{"formula": "wolframite-type O₄ScTa (110) surface", "sg": "P2/c", "case": "film thickness 11.0 Å", "xc": "vdW-DF-cx", "electron affinity [eV]": 3.22}
{"formula": "ordered In₀.₅Ga₀.₅Bi (110) surface", "sg": "I4̄2d", "case": "film thickness 6.9 Å", "xc": "r2SCAN", "electron affinity [eV]": 4.16}
{"formula": "Pb₄SSnTe₄ (010) surface", "sg": "Cm", "case": "film thickness 6.9 Å", "xc": "LDA", "electron affinity [eV]": 4.35}
{"formula": "BiCuF₂S (110) surface", "sg": "Cmcm", "case": "film thickness 7.3 Å", "xc": "HISS+SOC", "electron affinity [eV]": 3.35}
{"formula": "Se₂Zr", "sg": "P6₃mc", "case": "atomically thin sheet, thickness of 4 layers", "experiment": "Se2Zr (P-3m1): electron affinity 5.02 eV ((001) face, photoemission threshold minus known band gap)", "xc": "TASK", "remark": "doubtful", "electron affinity [eV]": 4.92}
{"formula": "AgCl₇Cs₂ (010) surface", "sg": "I4/mmm", "case": "film thickness 11.3 Å", "xc": "PBEsol+D3(BJ)", "electron affinity [eV]": 6.00}
{"formula": "KNa₂O₄V (100) surface", "sg": "I4̄2m", "case": "film thickness 11.5 Å", "xc": "vdW-DF-cx", "electron affinity [eV]": 2.22}
{"formula": "As₂Te₃", "case": "atomically thin sheet", "xc": "HSE06", "electron affinity [eV]": 4.24}
{"formula": "ordered Hf₀.₅Zr₀.₅S₀.₅Se₁.₅", "case": "neutral zirconium vacancy in a sheet, calculated in a cell of 48 atoms", "xc": "vdW-DF-C09", "electron affinity [eV]": 5.12}
{"formula": "SbGaTe3", "sg": "P21/m", "case": "sheet, 1 layer", "xc": "HSEsol", "electron affinity [eV]": 4.44}
{"formula": "ordered InP₀.₂As₀.₈ (100) surface", "sg": "Imm2", "case": "film thickness 8.5 Å", "xc": "r²SCAN+D3(BJ)", "electron affinity [eV]": 3.95}
{"formula": "As₂InK₂Li (110) surface", "sg": "Cmce", "case": "film thickness 9.9 Å", "xc": "TM", "electron affinity [eV]": 2.67}
{"formula": "ordered Hf₀.₇₅Ti₀.₂₅SSe", "sg": "Pm", "case": "atomically thin sheet, thickness of 2 layers", "xc": "TASK", "electron affinity [eV]": 5.22}
{"formula": "BaTlSb", "sg": "P63mc", "case": "(11-20) surface, 9.7 Å film", "xc": "r²SCAN+SOC", "electron affinity [eV]": 2.62}
{"formula": "ordered In₀.₂Ga₀.₈P₀.₈Sb₀.₂ (100) surface", "sg": "Imm2", "case": "film thickness 4.0 Å", "xc": "HISS", "electron affinity [eV]": 3.62}
{"formula": "AlAs₃BGa (100) surface", "sg": "Imm2", "case": "film thickness 11.3 Å", "xc": "r2SCAN", "electron affinity [eV]": 4.67}
{"formula": "MgZn3Te4", "sg": "P3m1", "case": "(11-20) surface, 8.7 Å film", "xc": "GAM", "electron affinity [eV]": 3.24}
{"formula": "Mg2C", "sg": "Fm-3m", "case": "(111) surface, 18.8 Å film", "xc": "SCAN", "electron affinity [eV]": 1.97}
{"formula": "Al₂InN₃ (010) surface", "sg": "Cc", "case": "film thickness 9.7 Å", "xc": "HSE06", "electron affinity [eV]": 3.27}
{"formula": "CdHg4SSe4", "sg": "I-4m2", "case": "(100) surface, 8.6 Å film", "xc": "PBEsol", "electron affinity [eV]": 4.73}
{"formula": "Cd₂CuInSe₄ (010) surface", "sg": "Cm", "case": "film thickness 10.5 Å", "xc": "HISS", "electron affinity [eV]": 4.12}
{"formula": "Ba2HgAsSb", "sg": "P21/m", "case": "(010) surface, 4.7 Å film", "xc": "HSE06", "electron affinity [eV]": 2.29}
{"formula": "Cl₄KTl (001) surface", "sg": "I4₁/a", "case": "film thickness 11.3 Å", "xc": "HSE06", "electron affinity [eV]": 4.61}
{"formula": "HgS₃Zn₂ (112̄0) surface", "sg": "R3m", "case": "film thickness 5.8 Å", "xc": "HSEsol", "electron affinity [eV]": 3.75}